DFT results

We ran PBE on hafnium on the titanium site in Ge2O6SnTi in R3m, no. 160 (1 in 4) and found that its calculated widest gap near the Fermi level is 1.528 eV and its calculated gap between filled and empty levels is 1.528 eV.

When the (100) facet of CaMnSn in P4/nmm, no. 129 (8.9 Å film) is calculated with r2SCAN (remark: not the ground state), the magnetic moment is 1.39 μB/atom.

We ran r2SCAN+D3(BJ) on ordered SnS1.5Se0.5 in Cm, no. 8 and found that its mean spacing of the layers is 6.029 Å.

When the (11-20) facet of PTa in P-6m2, no. 187 (8.3 Å film) is calculated with MACE-MPA-0 (machine-learned potential), the surface energy is 2.03 J/m2.

We ran PBEsol on Hf2Zr2SiGe3O16 in P-4m2 and found that its electron effective mass is 0.59 m_e.

We ran LDA on the (110) surface of tetragonal LaC2 in I4/mmm (14.0 Å film) and found that its density of states within about 0.2 eV of the Fermi level is 0.326 states/eV per atom.

When a neutral titanium vacancy defect in MoNbSi6Ti in P2, no. 3 (36-atom cell) is calculated with PBEsol, the mean outward shift of the defect site's first shell of neighbours is -0.064 Å and the largest shift of a host atom is 0.137 Å.

When copper on the magnesium site in perovskite F3KMg (12.5% Cu) is calculated with PBE, the net spin moment of the cell is 1 μB and the largest spin moment on one atom is 0.763 μB.

We ran HSE06 on beta-Li3O4P and found that its calculated widest gap near the Fermi level is 7.757 eV and its calculated gap between filled and empty levels is 7.757 eV. In the lab, Li3O4P (Pnma) shows an optical gap of 8.37 eV (single crystal, 78 K, optical absorption edge at K = 100 cm-1).

When Ge3Pd4Pt2 in Amm2, no. 38 is calculated with PBEsol (remark: doubtful: it includes the strain energy of another functional's geometry), the formation energy is -0.53 eV/atom.

We ran PBE on NiRuSi4 in P4/mmm, no. 123 and found that its elastic constant C33 is 207.2 GPa, its elastic constant C44 is 64.63 GPa, its Poisson's ratio (Hill average) is 0.374, its longitudinal speed of sound in a polycrystal is 6.368 km/s, its transverse speed of sound in a polycrystal is 2.860 km/s and its elastic Debye temperature is 395.9 K.

We ran PBEsol on Al2AsInP2 in P3m1, no. 156 and found that its shear modulus (Hill average) is 38.59 GPa, its Young's modulus (Hill average) is 98.84 GPa, its elastic constant C11 is 133.8 GPa and its elastic constant C12 is 49.51 GPa.

When the (100) facet of O2TeY2 in I4/mmm, no. 139 (5.8 Å film) is calculated with r2SCAN, the work function is 3.41 eV.

When B2 CdGd is calculated with r2SCAN, the density of states within about 0.2 eV of the Fermi level is 0.574 states/eV per atom, the mean Fermi velocity is 4.919 10⁵ m/s, the spin polarisation near the Fermi level is 1.29 % and the largest spin moment on one atom is 7.363 μB.

When the (10-10) facet of MnTe2Zn in P-3m1, no. 164 (10.7 Å film) is calculated with PBE, the calculated band gap is 0.00 eV. Experiment gives bulk MnTe2Zn (alloy, F-43m) an optical gap of 2.0 eV (UV-vis-NIR absorption edge).

We ran PBE on the (110) facet of NbRu2Ti in P4/mmm, no. 123 (8.6 Å film) (remark: doubtful) and found that its density of states within about 0.2 eV of the Fermi level is 0.763 states/eV per atom.